PET-OMAD-S (machine-learned potential) gives Sn4ZnSe5 (space group I4/mmm, no. 139) an average volume per atom of 25.0 A^3/atom.
PBE predicts that V3GeS4O (space group P-6m2) has an average volume per atom of 17.2 A^3/atom.
PBEsol gives HfTi2V3N6 (space group C2/m, no. 12) (-1% uniaxial strain along [001]) an average volume per atom of 9.2 A^3/atom.
PBE predicts that Ga5AlAs6 (space group P3m1) has an average volume per atom of 23.9 A^3/atom.
MACE-MPA-0 (machine-learned potential) predicts that BAlAsSb (space group Pmm2, no. 25) has an average volume per atom of 20.4 A^3/atom.
Experiment gives unstrained ZrO2 (Pca21) a volume of 11.28 Å³/atom (diffraction). rigid-ion Morse (force field) predicts that zirconium oxide (space group Pca21, no. 29) (-2.4% biaxial strain in the (100) plane) has an average volume per atom of 11.1 A^3/atom.
r2SCAN predicts that V3MoO6 (space group R3, no. 146) (+2.4% biaxial strain in the (0001) plane) has an average volume per atom of 10.4 A^3/atom.
SevenNet-0 (machine-learned potential) gives PtNi3Ge4 (space group Pmc21, no. 26) an average volume per atom of 14.4 A^3/atom.